Simulation summary

When indium gallium antimonide (In2Ga5Sb7) (#160) is calculated with HSE06, the computed smallest direct gap is 0.311 eV.
When MgZrIrAl intermetallic (#216) is calculated with HSE06, the computed smallest direct gap is 2.005 eV.
When indium aluminum nitride (In2Al3N5) (#160) (at 5 GPa) is calculated with GW (G₀W₀@HSE06), the computed smallest direct gap is 2.583 eV.
When Ca2MgPAs (#36) (+0.8% biaxial strain in the (010) plane) is calculated with r²SCAN, the computed smallest direct gap is 1.904 eV.
In experiments on unstrained AgInO2 (3-layer polytype, R-3m), the smallest direct gap is 3.0 eV (powder, diffuse reflectance). When delafossite AgInO2 (R-3m) (-1.6% biaxial strain in the (11-20) plane) is calculated with WC, the computed smallest direct gap is 1.116 eV.
We ran LDA on ScGaN2 (P3m1) (-4.5% uniaxial strain along [1-100]) and found that its computed smallest direct gap is 2.439 eV.
We ran HSE06 on cesium lithium zirconium fluoride (CsLiZrF6) (#149) and found that its computed smallest direct gap is 9.171 eV.
We ran evGW0@PBEsol on NaBrF2 (#194) (at 12 GPa) and found that its computed smallest direct gap is 4.459 eV.
When SrTlO6I (P312) is calculated with HSE06, the computed smallest direct gap is 3.307 eV.
We ran N12-SX on TiSiC2 (P-4m2) (+1.6% uniaxial strain along [100]) and found that its computed smallest direct gap is 1.839 eV.
We ran HSE06 on hafnium tin oxide (Hf3SnO8) (#215) and found that its computed smallest direct gap is 5.803 eV.
When KYSTe (R3m) is calculated with HSE06, the computed smallest direct gap is 2.988 eV.
When Ba2BiSbO6 (R-3) (+2% biaxial strain in the (0001) plane) is calculated with PBEsol+D3(BJ), the computed smallest direct gap is 2.264 eV.
When Pb4SSe3 (#160) is calculated with GW (G₀W₀@HSE06), the computed smallest direct gap is 2.152 eV.
We ran r2SCAN+rVV10 on RbLaPbF6 (P3) (on the lattice of CsLaPbF6) and found that its computed smallest direct gap is 5.595 eV.
We ran HSE06 on In3BN4 (P-43m) (at 3 GPa) and found that its computed smallest direct gap is 1.471 eV.